r²SCAN gives CuCr2S4 [Fd-3m] (at 1.5 GPa) a lattice constant a of 9.784 Å, a density of 4.195 g/cm³ and a mean distance to the nearest neighbour of 2.278 Å. Experimentally, CuCr2S4 (spinel, Fd-3m) at ambient pressure has a = 9.822 Å (X-ray diffraction).

PBE+D3(BJ) predicts that monoclinic GaVS2Se2 [P2/m] has a lattice constant a of 5.582 Å, a lattice constant b of 3.281 Å, a lattice constant c of 6.292 Å, a density of 4.939 g/cm³, a mean distance to the nearest neighbour of 2.417 Å and a β of the conventional cell of 90.33 °.

PBE gives tetragonal Dy17La2Cr4 [I-42m] a lattice constant a of 11.10 Å and a lattice constant c of 11.05 Å.

PBE+D3(BJ) predicts that monoclinic Pt2S2SeTe [Cm] (-1% axial strain in the [010] direction) has a lattice constant a of 11.69 Å, a lattice constant b of 3.711 Å, a lattice constant c of 11.79 Å, a density of 9.303 g/cm³, a mean distance to the nearest neighbour of 2.471 Å and a shortest distance from S to its first shell of neighbours of 2.391 Å.

PBEsol gives La3In4Ge [I4/mcm] a lattice constant a of 8.541 Å, a lattice constant c of 12.00 Å, a density of 7.201 g/cm³, a mean distance to the nearest neighbour of 3.013 Å, a shortest distance from In to its first shell of neighbours of 2.930 Å and a longest distance from In to its first shell of neighbours of 3.460 Å. Experimentally, La3In4Ge (I4/mcm) has a = 8.517, c = 11.902 Å (single crystal, single-crystal X-ray diffraction).

PBEsol gives rhombohedral B7N4P3 [R3m] a lattice constant a of 2.841 Å, a lattice constant c of 49.38 Å, a density of 3.241 g/cm³, a mean distance to the nearest neighbour of 1.655 Å, a shortest distance from P to its first shell of neighbours of 1.816 Å and a longest distance from P to its first shell of neighbours of 1.970 Å.

PBE gives AgInSeS [I212121] a lattice constant a of 5.986 Å, a lattice constant b of 6.102 Å, a lattice constant c of 11.78 Å, a density of 5.152 g/cm³ and a mean distance to the nearest neighbour of 2.558 Å.

r²SCAN+D3(BJ) predicts that orthorhombic germanium disulfide (GeS2) [Ibam] (-2.4% biaxial strain parallel to (001)) has a lattice constant a of 5.796 Å, a lattice constant b of 8.702 Å, a lattice constant c of 5.860 Å, a density of 3.073 g/cm³, a mean distance to the nearest neighbour of 2.226 Å and a shortest distance from Ge to its first shell of neighbours of 2.226 Å. Experiment gives unstrained GeS2 (phase not stated) a density of 2.9 g/cm³.

PBE gives PdCoSe2 [R-3m] (+2.4% biaxial strain in the (0001) plane) a lattice constant a of 3.471 Å, a lattice constant c of 22.15 Å, a density of 6.968 g/cm³, a mean distance to the nearest neighbour of 2.386 Å, a shortest distance from Pd to its first shell of neighbours of 2.414 Å and a longest distance from Pd to its first shell of neighbours of 2.414 Å.

PBEsol predicts that orthorhombic ZrTiSi4 [Amm2] (+2.4% biaxial strain parallel to (001)) has a lattice constant a of 3.694 Å, a lattice constant b of 3.679 Å, a lattice constant c of 13.76 Å, a density of 4.465 g/cm³, a mean distance to the nearest neighbour of 2.575 Å and a shortest distance from Si to its first shell of neighbours of 2.435 Å.

PBEsol predicts that hexagonal titanium aluminide (TiAl) [P-6m2] has a lattice constant a of 2.846 Å, a lattice constant c of 4.617 Å, a density of 3.838 g/cm³, a mean distance to the nearest neighbour of 2.833 Å, a shortest distance from Ti to its first shell of neighbours of 2.833 Å and a longest distance from Ti to its first shell of neighbours of 2.846 Å. In experiments on TiAl (P4/mmm), the density is 3.91 g/cm³.

PBEsol predicts that monoclinic SnSiO4 [P21] has a lattice constant a of 5.258 Å, a lattice constant b of 8.877 Å, a lattice constant c of 5.286 Å, a density of 3.243 g/cm³, a mean distance to the nearest neighbour of 1.675 Å and a β of the conventional cell of 119.0 °.